Simulation summary

At the r2SCAN level, WMnAl2 (P4mm, No. 99) shows a spectral extent of optical hyperbolicity of 0.19 eV and a mean imaginary part of the interband dielectric function from 800 to 2500 nm of 6.2. At the r2SCAN level, Ba2Ga4Al (P2_1/m, No. 11) shows a DOS at EF of 0.38 per eV per atom. According to r2SCAN, YScMgAl (F-43m, No. 216) has an ε1 at 633 nm of -2.5 and an imaginary permittivity ε″ at 633 nm of 24. According to r2SCAN+U, PbMn2OsO8 (Cmmm, No. 65) has a ΔEf of -1.49 eV/atom. According to r2SCAN+rVV10, Ca4AsTe2Br (P2/m, No. 10) has a ΔEf of -1.83 eV/atom. According to r2SCAN+rVV10, Ba8Rh3O (R-3m, No. 166) (remark: metallic, and in good metals electrons carry most of the heat) has a Pugh's ratio B/G of 2.66, a compressional wave velocity of 2.12 km s⁻¹, a transverse acoustic velocity of 1.06 km s⁻¹, an average sound velocity of 1.19 km s⁻¹, a θ_Debye of 104 K and a minimum phonon thermal conductivity of 0.20 W/m-K. At the r2SCAN level, TlScSnF6 (P3, No. 143) shows an in-plane electron effective mass m*ab of 1.2 m0 and an electron effective mass along c of 1.1 m0. At the r2SCAN+U level, LiMn2(PO4)2·2H2O (P1) shows a total magnetic moment per atom of 0.00 μ_B/atom. At the r2SCAN level, Sr2Ni2In (Cmmm, No. 65) shows a Fermi-level DOS projected onto Sr 4d orbitals (per eV per Sr atom) of 0.30, a Fermi-level DOS projected onto Ni 3d orbitals (per eV per Ni atom) of 0.69, a Fermi-level DOS projected onto In 5s orbitals (per eV per In atom) of 0.039 and a Fermi-level DOS projected onto In 5p orbitals (per eV per In atom) of 0.58. At the r2SCAN level, Sc3AuC (Imma, No. 74) shows a mean Bader effective charge QB of Sc of 1.62 e, a mean Bader effective charge QB of Au of -2.54 e and a mean Bader effective charge QB of C of -2.33 e. At the r2SCAN level, Ac2RhSi3 (Fmmm, No. 69) shows a Si 3p PDOS per atom integrated over occupied states of 2.8 and a barycentre of the filled part of the Si 3p band referenced to the Fermi energy of -3.03 eV. At the r2SCAN+U level, BiMgCo3O8 (R-3m, No. 166) shows a Pugh's ratio B/G of 1.48, a compressional wave velocity of 6.36 km s⁻¹, a transverse acoustic velocity of 3.79 km s⁻¹, an average sound velocity of 4.20 km s⁻¹, a θ_Debye of 558 K and a minimum phonon thermal conductivity of 1.5 W/m-K. At the r2SCAN shifted to the HSE06 gap level, alpha-CaSiN2 shows a long-wavelength refractive index of 2.10, an ε∞ of 4.39, a real refractive index (589 nm) of 2.15, a birefringence in the long-wavelength limit of 0.014, a birefringence at 589 nm of 0.016 and an Abbe value of 31. According to r2SCAN, Co2AuGe4 (R-3m, No. 166) has an ε1 at 633 nm of 1.7 and an imaginary permittivity ε″ at 633 nm of 17. According to r2SCAN, BaTa2V2O11 (R-3m) has a theoretical spin-orbit-corrected direct band-gap energy of 2.97 eV. Experimentally, BaTa2V2O11 (R-3m) has a band gap of 2.36 eV (powder, UV-vis diffuse reflectance). According to r2SCAN+rVV10, BaGa2Te4 (P4/nbm, No. 125) has a ΔEf of -0.93 eV/atom.